First-principles data

LuIn$_2$Ga (P4/mmm, #123), +1.6% [100] uniaxial strain, lateral dimensions fixed
functional: WC
calculated band gap: 0.00 eV

antiperovskite Co$_3$SnC, under biaxial strain of +1.2% in the (001) plane
functional: PBE
mass density: 8.864 g/cc
mean NN distance: 2.084 Å
minimum first-shell distance around Co: 1.905 Å
largest Co–ligand distance in the first coordination shell: 1.944 Å
lattice strain Δd/d$_0$ of the (001) planes: -0.858 %

WRu (P4/mmm, #123)
functional: r2SCAN
calculated band gap: 0.00 eV
expt.: WRu (phase not stated): band gap 0 eV (a metal, no gap)

Li$_2$InN (Cmcm, #63)
functional: PBE
mass density: 4.347 g/cc
mean NN distance: 2.123 Å
unit-cell parameter a: 3.661 Å
b-axis length: 16.55 Å
c: 3.598 Å
average first-shell bond length around the Li site: 2.150 Å

ZrW$_3$C$_4$ (R$\bar{3}$m, #166)
functional: SevenNet-l3i5 (machine-learned potential)
ΔE$_f$: -0.11 eV atom⁻¹

BaPd2As2 (P4/mmm)
functional: SCAN
remark: doubtful: it includes the strain energy of another functional's geometry
ΔE$_f$: -0.87 eV atom⁻¹

K$_2$CuBiI$_6$ (Fm$\bar{3}$m, #225)
functional: PBE
hole effective mass (harmonic mean over directions): 0.344 m₀

BaSrHf2O6 (Fm-3m)
functional: AM05
calculated band gap: 3.70 eV

Pb$_5$C$_4$Ge (R3m, #160)
functional: PET-OMAD-S (machine-learned potential)
ΔE$_f$: 1.31 eV atom⁻¹

Ca$_2$ZrTiO$_6$ (P4/mmm, #123)
functional: PBEsol
mean atomic volume: 12.5 Å^3/atom

TiW (Cmmm, #65), +3.6% strain applied along the [001] axis
functional: LDA
mean atomic volume: 15.4 Å^3/atom

FePdB2 (Pmc21)
functional: LDA
mean atomic volume: 8.7 Å^3/atom

zinc-blende Si$_{0.5}$Ge$_{0.5}$
functional: rVV10
remark: doubtful: it includes the strain energy of another functional's geometry
ΔE$_f$: 0.04 eV atom⁻¹

hcp chromium
functional: r2SCAN
density of states within about 0.2 eV of the Fermi energy: 1.249 states/eV per atom
avg. Fermi velocity v$_F$: 3.664 10⁵ m/s

Ti$_3$NbN$_4$ (P4/mmm, #123)
functional: PBE
unit-cell parameter a: 3.043 Å
c: 8.574 Å
mass density: 6.120 g/cc
mean NN distance: 2.115 Å

LaYLu$_2$O$_6$ (Pm, #6)
functional: SevenNet-l3i5 (machine-learned potential)
lowest optical phonon frequency at Γ (imaginary shown as negative): 72.17 cm^-1

Al5P2As3 (I-4m2), -2% uniaxial strain along [100]
functional: PBEsol
static k value: 11.1

MnFe4Co2 (Fmm2), -0.8% biaxial strain in the (001) plane
functional: PBE
mean atomic volume: 11.3 Å^3/atom

ScAlN2 (P3m1)
functional: HSE06
calculated band gap: 4.39 eV

BiIn$_3$O$_6$ (R3, #146), under biaxial strain of +1.2% in the (11$\bar{2}$0) plane
functional: MACE-MPA-0 (machine-learned potential)
elastic strain energy: 2.189 meV atom⁻¹
⟨σ$_∥$⟩ (tension positive): 2.058 GPa

Ti$_2$SiO$_6$ (C222, #21)
functional: HSE06
calculated band gap: 5.26 eV

ordered In$_{0.5}$Ga$_{0.5}$S (P4/mmm, #123)
functional: MACE-MPA-0 (machine-learned potential)
shear modulus (VRH average): 24.49 GPa
Young's modulus E in the Hill approximation: 63.28 GPa
single-crystal elastic constant C11: 78.88 GPa
single-crystal elastic constant C12: 42.25 GPa
single-crystal elastic constant C13: 27.30 GPa
single-crystal elastic constant C33: 105.5 GPa

HfTi$_4$V$_2$N$_7$ (R3m, #160)
functional: PBE
mean atomic volume: 9.7 Å^3/atom

ordered PbSe$_{0.125}$Te$_{0.875}$ (C2/m, #12)
functional: LDA
remark: doubtful
CBM effective mass: 0.12 m₀

RbS4I (F-43m)
functional: PBEsol
calculated band gap: 0.00 eV

CdHg$_2$S$_3$ (C222, #21)
functional: MACE-MPA-0 (machine-learned potential)
lowest optical phonon frequency at Γ (imaginary shown as negative): 22.87 cm^-1

ZrTi$_6$N$_7$ (R$\bar{3}$m, #166), under 10 GPa
functional: PBE
density of states within about 0.4 eV of the Fermi energy: 0.401 states/eV per atom

W$_3$Ag (Cmmm, #65)
functional: PBEsol
density of states within about 0.2 eV of the Fermi energy: 0.608 states/eV per atom
avg. Fermi velocity v$_F$: 5.416 10⁵ m/s

WFe$_2$ Laves phase
functional: PBE
remark: doubtful
mass density: 13.37 g/cc
mean NN distance: 2.446 Å
unit-cell parameter a: 4.668 Å
c: 7.781 Å
mean W-site bond distance (CN = 16): 2.785 Å
expt.: a = 4.745, c = 7.722 Å (MgZn2 type (C14))

PtNi3Ti2Si2 (Pm)
functional: PBEsol
density of states within about 0.2 eV of the Fermi energy: 0.469 states/eV per atom

Li$_2$ZrTeO$_6$ (R3, #146)
functional: PBEsol
remark: doubtful
mean NN distance: 1.962 Å
c: 13.90 Å
mean Te-site bond distance (CN = 6): 1.943 Å
expt.: a = 5.172, c = 13.847 Å (powder XRD)

magnesium aluminate (R3m, #160), (0001) in-plane biaxial strain of -1.5%, no out-of-plane cell relaxation
functional: PBE
remark: without LO-TO splitting
ω$_{max}$(Γ): 780 cm^-1
expt.: unstrained MgAl2O4 (cubic spinel, Fd-3m): highest zone-centre phonon 782 cm⁻¹ (single crystal, Raman spectroscopy)